formula & symmetry & case & functional & atomic volume [Å³/atom] & measured \\
\hline
ZrPtSi & Pnma & +2% uniaxial strain along [001] & PET-OMat-S+D3(BJ) (machine-learned potential) & 16.1 & unstrained ZrPtSi (Pnma): volume 16.17 Å³/atom (295 K, diffraction) \\
Cs2KYBr6 & Fm-3m & +3.6% biaxial strain in the (001) plane & r²SCAN & 43.4 & - \\